monoclinic Nb4VC2N3 [Cm], (001) biaxial strain, ε = -2%; DFT-PBEsol; density of states within about 0.2 eV of the Fermi energy 0.462 states/eV per atom; E_strained − E_unstrained 16.81 meV atom⁻¹; mean biaxial stress (tension positive) -13.27 GPa
rhombohedral HfAlC2 [R-3m], (0001) biaxial strain, ε = -1%; optB88-vdW; density of states within about 0.2 eV of the Fermi energy 0.542 states/eV per atom; average Fermi velocity 4.526 10⁵ m/s
trigonal KEuPt2As2 [P-3m1]; revPBE (remark: doubtful); density of states within about 0.2 eV of the Fermi energy 1.100 states/eV per atom; spin polarisation in the vicinity of the Fermi level 24.18 %
hexagonal TiWN2 [P-6m2]; DFT-PBE; density of states within about 0.2 eV of the Fermi energy 0.218 states/eV per atom; average Fermi velocity 2.362 10⁵ m/s
monoclinic Pt2Ni2GeSi3 [Pm], uniaxial [100] strain of -1.5%; WC; density of states within about 0.2 eV of the Fermi energy 0.267 states/eV per atom
monoclinic LiPd2FeO4 [C2/m], (010) biaxial strain, ε = +1%; DFT-PBE; density of states within about 0.2 eV of the Fermi energy 0.474 states/eV per atom; spin polarisation in the vicinity of the Fermi level -23.69 %; max. atomic spin moment ms 1.952 μB; E_strained − E_unstrained 2.026 meV atom⁻¹; mean biaxial stress (tension positive) 3.344 GPa
YPd2Si2 [I4/mmm]; DFT-PBEsol; density of states within about 0.2 eV of the Fermi energy 0.499 states/eV per atom; directionally averaged bare plasma frequency 5.415 eV; basal-plane Drude plasma energy ħω_p 4.599 eV; Drude plasma energy ħω_p along the c axis 6.758 eV; ρ × λ (directional average) 11.03 10⁻¹⁶ Ω m²; ρλ perpendicular to the c-axis 14.48 10⁻¹⁶ Ω m²
rhombohedral HfVCSi [R3m], at a pressure of 20 GPa; WC (remark: doubtful: the smearing may have much effect on the result); density of states within about 0.2 eV of the Fermi energy 0.737 states/eV per atom; average Fermi velocity 2.726 10⁵ m/s; max. atomic spin moment ms 0.000 μB
rhombohedral HfTa2WC4 [R3m]; LAK; density of states within about 0.2 eV of the Fermi energy 0.295 states/eV per atom
YHg [Pm-3m]; LAK; density of states within about 0.2 eV of the Fermi energy 0.714 states/eV per atom; average Fermi velocity 5.366 10⁵ m/s
NaP [P4/mmm]; PBEsol+SOC; density of states within about 0.2 eV of the Fermi energy 0.267 states/eV per atom; average Fermi velocity 10.92 10⁵ m/s
In3N2Sb [Imm2]; DFT-r2SCAN (remark: doubtful); density of states within about 0.2 eV of the Fermi energy 0.148 states/eV per atom
Ac2ZnSn [Fm-3m], +1% biaxial strain in the (001) plane; rSCAN; density of states within about 0.2 eV of the Fermi energy 0.807 states/eV per atom; average Fermi velocity 3.937 10⁵ m/s
trigonal SnGe [P3m1], (0001) biaxial strain, ε = -2.4%; DFT-PBEsol; density of states within about 0.2 eV of the Fermi energy 0.147 states/eV per atom; E_strained − E_unstrained 11.15 meV atom⁻¹; mean biaxial stress (tension positive) -2.578 GPa
antiperovskite MgCNi3; DFT-PBE; density of states within about 0.2 eV of the Fermi energy 0.884 states/eV per atom
rhombohedral InBBi2 [R3m]; DFT-PBE; density of states within about 0.2 eV of the Fermi energy 0.533 states/eV per atom
Co [Fm-3m]; DFT-PBE; density of states within about 0.2 eV of the Fermi energy 1.192 states/eV per atom; average Fermi velocity 3.671 10⁵ m/s; spin polarisation in the vicinity of the Fermi level -74.49 %; polycrystalline shear modulus in the Voigt-Reuss-Hill approximation 101.6 GPa; Hill Young's modulus EH 263.2 GPa; elastic stiffness coefficient c11 294.1 GPa [measured: Young's modulus = 199.7 GPa (β (fcc), 298 K), C11 = 225 GPa (298 K); Co (P63/mmc): shear modulus = 76.5 GPa]
hexagonal MnCo [P-6m2]; DFT (LDA); density of states within about 0.2 eV of the Fermi energy 1.248 states/eV per atom; average Fermi velocity 3.292 10⁵ m/s
Cs2HgBiCl6 [P4/mmm]; PW91; density of states within about 0.2 eV of the Fermi energy 0.194 states/eV per atom
Fe2Pt3Ni3 [P4mm], +2% uniaxial strain along [001], other dimensions held; AM05; density of states within about 0.2 eV of the Fermi energy 0.871 states/eV per atom; spin polarisation in the vicinity of the Fermi level -56.48 %; max. atomic spin moment ms 3.025 μB
FePdCo2 [P4/mmm]; DFT (LDA); density of states within about 0.2 eV of the Fermi energy 0.939 states/eV per atom; spin polarisation in the vicinity of the Fermi level -63.72 %; max. atomic spin moment ms 2.657 μB
B11 TiAg, at a pressure of 1.5 GPa; DFT-PBEsol (remark: doubtful); density of states within about 0.2 eV of the Fermi energy 0.495 states/eV per atom; average Fermi velocity 3.599 10⁵ m/s
orthorhombic PtPd2Co3Si3 [Amm2]; DFT-PBEsol; density of states within about 0.2 eV of the Fermi energy 0.882 states/eV per atom; spin polarisation in the vicinity of the Fermi level -39.25 %; max. atomic spin moment ms 0.502 μB
tetragonal Sn2Al [I4/mmm], uniaxial [110] strain of -3%; r²SCAN+rVV10; density of states within about 0.2 eV of the Fermi energy 0.503 states/eV per atom